Relaxed structures from a DFT study of Ta on Ge's site in Ge (Fd-3m); Ta relaxed off the site, like an interstitial beside a vacancy

They can include metastable forms, forms that only their symmetry keeps from distorting, and reference structures, such as a clean host or a free molecule. Many lattices were held, and may come from another functional.

A supercell with the defect (63 Ge and 1 Ta atoms, charge +1), relaxed in r2SCAN:
64
Lattice="0 0 11.3609 0 -11.3609 0 11.3609 0 0" pbc="T T T"
Ge 3.377 -7.984 0.633
Ge 9.243 -2.119 0.647
Ge 6.396 -10.652 0.682
Ge 9.261 -7.836 0.718
Ge 0.711 -4.965 0.682
Ge 6.351 -5.009 0.711
Ge 3.523 -2.099 0.719
Ge 10.754 -9.319 2.029
Ge 2.04 -0.604 2.029
Ta 10.791 -0.569 1.957
Ge 4.913 -9.273 2.082
Ge 2.088 -6.449 2.082
Ge 7.814 -6.408 2.116
Ge 4.951 -3.547 2.115
Ge 10.613 -3.618 2.152
Ge 7.741 -0.751 2.151
Ge 3.529 -10.686 3.546
Ge 0.675 -7.832 3.546
Ge 6.333 -7.817 3.482
Ge 3.544 -5.028 3.482
Ge 9.142 -10.647 3.612
Ge 9.189 -4.993 3.585
Ge 0.716 -2.217 3.613
Ge 6.366 -2.174 3.585
Ge 2.136 -9.225 4.947
Ge 7.739 -9.153 4.994
Ge 4.964 -6.397 4.957
Ge 10.656 -6.366 4.977
Ge 2.209 -3.621 4.995
Ge 7.8 -3.561 5.004
Ge 4.995 -0.705 4.978
Ge 10.638 -0.722 5.032
Ge 6.426 -10.66 6.429
Ge 0.732 -10.628 6.387
Ge 3.551 -7.81 6.375
Ge 9.223 -7.769 6.373
Ge 6.377 -4.985 6.398
Ge 0.701 -4.934 6.429
Ge 3.592 -2.137 6.375
Ge 9.212 -2.147 6.434
Ge 4.99 -9.208 7.8
Ge 10.635 -9.186 7.759
Ge 2.153 -6.37 7.799
Ge 7.804 -6.377 7.826
Ge 4.986 -3.557 7.826
Ge 2.174 -0.725 7.759
Ge 10.691 -3.459 7.887
Ge 7.901 -0.669 7.888
Ge 3.555 -10.638 9.175
Ge 0.724 -7.805 9.174
Ge 6.397 -7.813 9.246
Ge 3.548 -4.963 9.245
Ge 9.268 -4.964 9.226
Ge 6.4 -2.094 9.228
Ge 9.392 -10.609 9.308
Ge 0.75 -1.967 9.309
Ge 1.868 -9.492 10.547
Ge 7.846 -9.232 10.641
Ge 10.668 -6.41 10.635
Ge 7.779 -3.584 10.611
Ge 2.129 -3.515 10.64
Ge 4.951 -0.695 10.635
Ge 4.89 -6.47 10.656
Ge 11.285 -0.074 10.782

A supercell with the defect (215 Ge and 1 Ta atoms, charge +1), relaxed in r2SCAN:
216
Lattice="0 0 17.0413 0 -17.0413 0 17.0413 0 0" pbc="T T T"
Ge 3.368 -13.674 0.644
Ge 6.375 -16.339 0.695
Ge 12.095 -16.319 0.693
Ge 9.227 -13.494 0.698
Ge 14.949 -13.522 0.721
Ge 0.704 -10.668 0.695
Ge 6.331 -10.712 0.692
Ge 12.081 -10.658 0.703
Ge 3.548 -7.816 0.698
Ge 9.214 -7.828 0.707
Ge 14.916 -7.816 0.702
Ge 6.384 -4.961 0.703
Ge 12.073 -4.969 0.728
Ge 0.724 -4.948 0.693
Ge 3.521 -2.093 0.721
Ge 9.227 -2.126 0.702
Ge 14.928 -2.115 0.67
Ge 16.447 -15.008 2.028
Ge 2.032 -0.593 2.028
Ta 16.471 -0.571 1.962
Ge 4.913 -14.942 2.098
Ge 10.65 -14.915 2.116
Ge 2.098 -12.126 2.098
Ge 7.787 -12.089 2.118
Ge 13.52 -12.072 2.119
Ge 4.951 -9.253 2.118
Ge 10.645 -9.244 2.123
Ge 16.334 -9.237 2.119
Ge 2.125 -6.39 2.116
Ge 7.796 -6.395 2.123
Ge 13.482 -6.412 2.127
Ge 10.628 -3.558 2.127
Ge 4.968 -3.52 2.119
Ge 7.803 -0.706 2.119
Ge 16.291 -3.623 2.171
Ge 13.417 -0.749 2.171
Ge 3.519 -16.366 3.543
Ge 9.225 -16.329 3.536
Ge 0.677 -13.523 3.543
Ge 6.351 -13.511 3.518
Ge 12.059 -13.47 3.515
Ge 3.532 -10.692 3.518
Ge 9.213 -10.661 3.534
Ge 14.913 -10.645 3.548
Ge 0.713 -7.817 3.536
Ge 6.382 -7.83 3.534
Ge 3.572 -4.983 3.515
Ge 6.398 -2.129 3.548
Ge 14.823 -16.33 3.625
Ge 12.057 -7.823 3.551
Ge 9.219 -4.986 3.551
Ge 14.872 -5.016 3.594
Ge 0.713 -2.22 3.625
Ge 12.027 -2.171 3.594
Ge 7.791 -14.911 4.946
Ge 2.129 -9.249 4.946
Ge 2.13 -14.91 4.959
Ge 13.437 -14.835 5.024
Ge 4.96 -12.08 4.956
Ge 10.64 -12.066 4.963
Ge 16.327 -12.066 4.964
Ge 7.804 -9.236 4.964
Ge 13.488 -9.23 4.971
Ge 4.974 -6.4 4.963
Ge 10.641 -6.399 4.974
Ge 16.336 -6.413 4.978
Ge 2.205 -3.603 5.024
Ge 7.81 -3.552 4.971
Ge 13.463 -3.576 4.997
Ge 4.974 -0.713 4.964
Ge 10.627 -0.704 4.978
Ge 16.307 -0.733 5.041
Ge 0.723 -16.319 6.397
Ge 6.395 -16.329 6.386
Ge 12.058 -16.344 6.399
Ge 3.549 -13.494 6.384
Ge 9.215 -13.494 6.368
Ge 14.929 -13.466 6.413
Ge 6.384 -10.659 6.376
Ge 0.714 -10.648 6.386
Ge 12.064 -10.649 6.384
Ge 3.549 -7.827 6.368
Ge 9.223 -7.82 6.389
Ge 14.907 -7.815 6.399
Ge 0.699 -4.985 6.399
Ge 6.393 -4.978 6.384
Ge 12.052 -4.991 6.415
Ge 14.874 -2.169 6.425
Ge 3.576 -2.113 6.413
Ge 9.227 -2.136 6.399
Ge 4.975 -14.906 7.803
Ge 10.637 -14.898 7.804
Ge 16.331 -14.909 7.82
Ge 2.134 -12.065 7.803
Ge 7.809 -12.067 7.801
Ge 13.478 -12.056 7.82
Ge 4.972 -9.231 7.801
Ge 10.648 -9.229 7.813
Ge 16.335 -9.22 7.815
Ge 2.142 -6.403 7.804
Ge 7.811 -6.392 7.813
Ge 13.493 -6.393 7.827
Ge 4.984 -3.562 7.82
Ge 16.338 -3.556 7.828
Ge 10.647 -3.547 7.827
Ge 2.131 -0.709 7.82
Ge 7.82 -0.705 7.815
Ge 13.484 -0.702 7.828
Ge 3.561 -16.324 9.224
Ge 9.251 -16.332 9.242
Ge 14.914 -16.328 9.237
Ge 0.719 -13.481 9.224
Ge 6.398 -13.489 9.223
Ge 12.058 -13.487 9.227
Ge 9.229 -10.651 9.227
Ge 3.554 -10.645 9.223
Ge 14.912 -10.635 9.226
Ge 0.71 -7.792 9.242
Ge 6.391 -7.814 9.227
Ge 12.071 -7.813 9.238
Ge 3.555 -4.985 9.227
Ge 9.23 -4.971 9.238
Ge 14.913 -4.97 9.248
Ge 0.715 -2.129 9.237
Ge 6.408 -2.13 9.226
Ge 12.072 -2.129 9.248
Ge 2.138 -14.902 10.639
Ge 7.821 -14.904 10.646
Ge 13.48 -14.902 10.642
Ge 4.979 -12.061 10.641
Ge 16.332 -12.052 10.632
Ge 2.136 -9.218 10.646
Ge 7.813 -9.227 10.65
Ge 2.138 -3.56 10.642
Ge 4.988 -0.708 10.632
Ge 10.646 -12.063 10.656
Ge 13.493 -9.222 10.661
Ge 4.977 -6.394 10.656
Ge 10.655 -6.385 10.658
Ge 16.342 -6.361 10.685
Ge 7.818 -3.547 10.661
Ge 13.505 -3.535 10.668
Ge 10.679 -0.698 10.685
Ge 16.344 -0.696 10.654
Ge 14.898 -13.464 12.026
Ge 3.578 -2.145 12.026
Ge 0.728 -16.315 12.063
Ge 6.403 -16.33 12.055
Ge 12.119 -16.324 12.117
Ge 3.561 -13.482 12.053
Ge 9.234 -13.49 12.077
Ge 0.713 -10.64 12.055
Ge 6.396 -10.647 12.07
Ge 12.072 -10.646 12.075
Ge 3.553 -7.808 12.077
Ge 9.235 -7.807 12.071
Ge 14.92 -7.803 12.08
Ge 6.397 -4.971 12.075
Ge 12.082 -4.961 12.074
Ge 0.719 -4.923 12.117
Ge 9.239 -2.122 12.08
Ge 14.933 -2.11 12.085
Ge 16.321 -14.856 13.429
Ge 2.184 -0.719 13.429
Ge 4.988 -14.899 13.465
Ge 10.659 -14.905 13.5
Ge 2.141 -12.052 13.465
Ge 7.811 -12.063 13.497
Ge 13.49 -12.07 13.486
Ge 4.976 -9.228 13.497
Ge 10.654 -9.22 13.494
Ge 16.335 -9.231 13.494
Ge 2.135 -6.38 13.5
Ge 7.82 -6.385 13.494
Ge 13.505 -6.369 13.497
Ge 4.97 -3.55 13.486
Ge 10.671 -3.535 13.497
Ge 7.809 -0.704 13.494
Ge 16.37 -3.446 13.558
Ge 13.594 -0.67 13.558
Ge 3.555 -16.318 14.851
Ge 9.232 -16.326 14.91
Ge 0.725 -13.488 14.851
Ge 6.383 -13.492 14.905
Ge 12.086 -13.497 14.917
Ge 3.551 -10.66 14.905
Ge 14.917 -10.662 14.908
Ge 9.237 -10.648 14.913
Ge 0.717 -7.811 14.91
Ge 6.394 -7.805 14.913
Ge 12.084 -7.801 14.912
Ge 3.546 -4.956 14.917
Ge 9.241 -4.958 14.912
Ge 14.958 -4.948 14.905
Ge 6.381 -2.126 14.908
Ge 12.095 -2.085 14.905
Ge 15.087 -16.293 14.982
Ge 0.75 -1.956 14.982
Ge 1.864 -15.176 16.223
Ge 7.8 -14.912 16.327
Ge 13.539 -14.911 16.315
Ge 4.871 -12.169 16.33
Ge 10.657 -12.074 16.329
Ge 16.346 -12.093 16.309
Ge 7.778 -9.262 16.329
Ge 2.128 -9.24 16.327
Ge 13.497 -9.234 16.324
Ge 4.966 -6.383 16.329
Ge 10.647 -6.393 16.328
Ge 16.34 -6.386 16.337
Ge 13.481 -3.559 16.297
Ge 2.129 -3.501 16.315
Ge 7.806 -3.543 16.324
Ge 4.947 -0.694 16.309
Ge 10.653 -0.7 16.337
Ge 16.983 -0.057 16.463

A supercell with the defect (63 Ge and 1 Ta atoms, charge +1), relaxed in HSE06 with r2SCAN's correction to the forces for the k-mesh:
64
Lattice="0 0 11.3504 0 -11.3504 0 11.3504 0 0" pbc="T T T"
Ge 3.373 -7.978 0.63
Ge 9.241 -2.113 0.639
Ge 6.396 -10.64 0.678
Ge 9.26 -7.832 0.715
Ge 0.711 -4.956 0.679
Ge 6.347 -5.005 0.708
Ge 3.52 -2.095 0.714
Ge 10.757 -9.318 2.02
Ge 2.03 -0.595 2.021
Ta 10.774 -0.581 1.967
Ge 4.909 -9.263 2.078
Ge 2.087 -6.438 2.078
Ge 7.81 -6.402 2.112
Ge 4.948 -3.537 2.112
Ge 10.602 -3.61 2.152
Ge 7.742 -0.743 2.151
Ge 3.527 -10.674 3.539
Ge 0.677 -7.824 3.538
Ge 6.329 -7.807 3.475
Ge 3.546 -5.022 3.474
Ge 9.135 -10.625 3.607
Ge 9.179 -4.987 3.58
Ge 0.717 -2.221 3.608
Ge 6.367 -2.169 3.578
Ge 2.135 -9.212 4.94
Ge 7.731 -9.135 4.994
Ge 4.961 -6.387 4.951
Ge 10.648 -6.355 4.97
Ge 2.213 -3.615 4.991
Ge 7.793 -3.554 5
Ge 4.994 -0.699 4.969
Ge 10.628 -0.718 5.018
Ge 0.735 -10.618 6.373
Ge 6.426 -10.648 6.422
Ge 3.551 -7.802 6.366
Ge 9.221 -7.758 6.367
Ge 6.374 -4.978 6.39
Ge 0.703 -4.926 6.421
Ge 3.596 -2.131 6.365
Ge 9.209 -2.142 6.423
Ge 10.63 -9.177 7.75
Ge 2.172 -0.721 7.749
Ge 4.986 -9.195 7.792
Ge 2.153 -6.361 7.79
Ge 7.799 -6.366 7.818
Ge 4.983 -3.549 7.818
Ge 10.684 -3.449 7.88
Ge 7.9 -0.664 7.882
Ge 3.555 -10.628 9.163
Ge 0.724 -7.797 9.162
Ge 6.396 -7.804 9.234
Ge 3.548 -4.957 9.233
Ge 9.265 -4.956 9.214
Ge 6.398 -2.089 9.215
Ge 9.394 -10.597 9.303
Ge 0.753 -1.959 9.301
Ge 1.863 -9.484 10.535
Ge 7.842 -9.22 10.63
Ge 4.885 -6.463 10.645
Ge 10.66 -6.402 10.625
Ge 7.772 -3.578 10.598
Ge 2.127 -3.507 10.628
Ge 4.947 -0.69 10.625
Ge 11.286 -0.062 10.786

A supercell with the defect (63 Ge and 1 Ta atoms, charge +1), relaxed in PBEsol with r2SCAN's correction to the forces for the k-mesh:
64
Lattice="0 0 11.4023 0 -11.4023 0 11.4023 0 0" pbc="T T T"
Ge 3.409 -7.995 0.635
Ge 9.298 -2.106 0.575
Ge 6.429 -10.689 0.682
Ge 9.324 -7.883 0.718
Ge 0.715 -4.975 0.682
Ge 6.379 -5.025 0.721
Ge 3.521 -2.08 0.718
Ge 10.859 -9.397 1.981
Ta 10.779 -0.625 2.028
Ge 2.004 -0.541 1.981
Ge 4.941 -9.297 2.088
Ge 2.103 -6.46 2.088
Ge 7.866 -6.432 2.114
Ge 10.652 -3.602 2.145
Ge 4.968 -3.535 2.114
Ge 7.798 -0.748 2.145
Ge 3.533 -10.72 3.533
Ge 0.684 -7.871 3.533
Ge 6.368 -7.835 3.488
Ge 3.569 -5.036 3.488
Ge 9.196 -10.641 3.61
Ge 9.235 -5 3.587
Ge 0.763 -2.208 3.61
Ge 6.404 -2.169 3.587
Ge 2.146 -9.255 4.958
Ge 7.761 -9.171 5.028
Ge 4.984 -6.416 4.973
Ge 10.705 -6.393 4.98
Ge 2.23 -3.639 5.028
Ge 7.828 -3.572 5.015
Ge 5.007 -0.696 4.98
Ge 10.681 -0.72 5.03
Ge 0.737 -10.667 6.403
Ge 3.565 -7.839 6.393
Ge 9.278 -7.799 6.404
Ge 6.403 -5.001 6.417
Ge 9.253 -2.152 6.44
Ge 3.606 -2.126 6.404
Ge 6.441 -10.7 6.452
Ge 0.704 -4.963 6.452
Ge 4.998 -9.235 7.838
Ge 10.688 -9.231 7.808
Ge 2.165 -6.403 7.838
Ge 2.169 -0.712 7.808
Ge 7.835 -6.397 7.851
Ge 5.003 -3.565 7.851
Ge 10.73 -3.47 7.905
Ge 7.93 -0.67 7.905
Ge 3.543 -10.651 9.239
Ge 0.754 -7.861 9.239
Ge 9.422 -10.671 9.349
Ge 6.427 -7.839 9.279
Ge 3.565 -4.977 9.279
Ge 9.312 -4.984 9.252
Ge 6.42 -2.092 9.252
Ge 0.733 -1.982 9.349
Ge 7.795 -3.605 10.631
Ge 1.853 -9.547 10.697
Ge 7.88 -9.264 10.678
Ge 4.918 -6.482 10.694
Ge 10.715 -6.436 10.671
Ge 2.136 -3.521 10.678
Ge 4.964 -0.685 10.671
Ge 11.257 -0.144 10.881
